Calculated properties

formula & space group & system & theory & remark & result & experiment \\
\hline
tetragonal GaLiS2 & I-42d & - & BEEF-vdW & - & E_f -1.12 eV per atom & - \\
CdHgSe2 & R3m & - & SCAN & - & volume 28.9 Å³/atom & - \\
orthorhombic SnSr2O4 & Cmce & - & B3LYP & - & theoretical Eg 4.95 eV & optical gap 4.6 eV (roughly, at an unstated temperature, by optical absorption) \\
tetragonal Zn2AgAu3 & P4/mmm & fixed Au3AgCu2 cell & r2SCAN+rVV10 & - & mean density of states in a window of roughly ±0.2 eV centred on EF 0.275 states/eV per atom & - \\
tetragonal GaLi2BS4 & I-4 & - & r²SCAN & - & volume 17.4 Å³/atom & - \\
monoclinic Al2Ag2Mg & C2/m & +1.2% (001) biaxial strain & r2SCAN+SOC & - & volume 17.5 Å³/atom & - \\
tetragonal Ca5Sb2OTe & P4/mmm & - & HSE06 & - & lowest q = 0 optical phonon frequency ν_opt (minus sign if imaginary) 47.18 1/cm & - \\
SrCaPBr & R3m & - & WC & - & theoretical Eg 1.52 eV & - \\
hexagonal WHfN2 & P-6m2 & - & vdW-DF3-opt1 & - & mean density of states in a window of roughly ±0.2 eV centred on EF 0.401 states/eV per atom; ⟨vF⟩ 6.041 10⁵ m/s & - \\
tetragonal Ga4PtZn3 & P4/mmm & - & HSE06 & - & E_f -0.10 eV per atom & - \\
Al2CO & R-3m & +1% biaxial strain in the (11-20) plane & HSE06 & - & theoretical Eg^dir 1.610 eV; E_strained − E_unstrained 2.674 meV per atom; direction-averaged in-plane stress σip (positive for tension) 4.274 GPa & - \\
cubic AgLuFr2Br6 & Fm-3m & - & PBEsol & - & static εr 10.5 & - \\
MgHgSi2P4 & I-4 & - & PET-OMAD-S (machine-learned potential) & without LO-TO splitting & maximum zone-center phonon frequency (no LO-TO splitting) 474 1/cm & - \\
rhombohedral RhNaO2 & R3m & - & WC & doubtful: it includes the strain energy of another functional's geometry & E_f -1.12 eV per atom & - \\
cinnabar-type HgO & - & - & LDA & - & lowest q = 0 optical phonon frequency ν_opt (minus sign if imaginary) 37.26 1/cm & - \\
SnPtS3Se & Cm & +3% uniaxial strain along [001], other dimensions held & HSE06+D3(BJ) & - & theoretical Eg 1.13 eV & - \\
Hf2PtS4Se2 & P3m1 & - & r2SCAN+D3(BJ) & - & effective mass of electrons 0.64 m_0 & - \\
monoclinic LaBrI2 & P2_1/m & - & r2SCAN+D3(BJ) & - & lowest q = 0 optical phonon frequency ν_opt (minus sign if imaginary) 59.51 1/cm; relative permittivity εr (electronic contribution, averaged over directions) 4.906; directionally averaged long-wavelength refractive index 2.215 & - \\
hexagonal Mg3BaTe4 & P6_3/mmc & - & PBEsol & without LO-TO splitting & maximum zone-center phonon frequency (no LO-TO splitting) 260 1/cm & - \\
rhombohedral HgMgLi2F6 & R3 & - & r²SCAN & - & volume 11.1 Å³/atom & - \\
rhombohedral SnV & R-3m & fixed SiSn cell & PET-OMat-S (machine-learned potential) & - & lowest q = 0 optical phonon frequency ν_opt (minus sign if imaginary) -113.0 1/cm & - \\
Ca2BrCl7 & P1 & - & PBEsol & - & static εr 11.5 & - \\
In5As4Sb & I-4m2 & +2.4% uniaxial strain along [001] & WC & - & E_strained − E_unstrained 2.468 meV per atom; tension-positive uniaxial stress 1.129 GPa & - \\
rhombohedral AlGaO2 & R-3m & - & PBEsol & - & volume 10.4 Å³/atom & - \\
monoclinic Cu2Ir & C2/m & - & optB88-vdW & - & E_f 0.17 eV per atom & - \\
tetragonal CdRb2F2Cl2 & I4/mmm & - & PBEsol & - & Debye characteristic temperature from elastic data 205.2 K & - \\
monoclinic Mo6W4TiZr & C2/m & - & optB88-vdW & doubtful: it includes the strain energy of another functional's geometry & E_f -0.06 eV per atom & - \\
monoclinic Ti2ZrO6 & Cm & external pressure of 5 GPa & HSE06 & - & theoretical Eg 4.78 eV & - \\
InGa2Al2N5 & I-4m2 & - & PET-OMat-S (machine-learned potential) & - & lowest q = 0 optical phonon frequency ν_opt (minus sign if imaginary) 104.3 1/cm; Tr(κL)/3 at 300 K 58.56 W/mK; κ_lat ⊥ c at 300 K 74.18 W/mK; average lattice thermal conductivity of the isotopically pure crystal at 300 K 61.78 W/mK & - \\
Cs4TeSeS4 & Cm & - & HSE06 & - & E_f -0.92 eV per atom & - \\
monoclinic PdLi2O3 & C2/m & - & r²SCAN & - & volume 9.0 Å³/atom & - \\
tetragonal ZnMoNb2 & P4/mmm & uniaxial strain ε = -0.75% along [110] & HSE06 & - & theoretical Eg 0.00 eV & - \\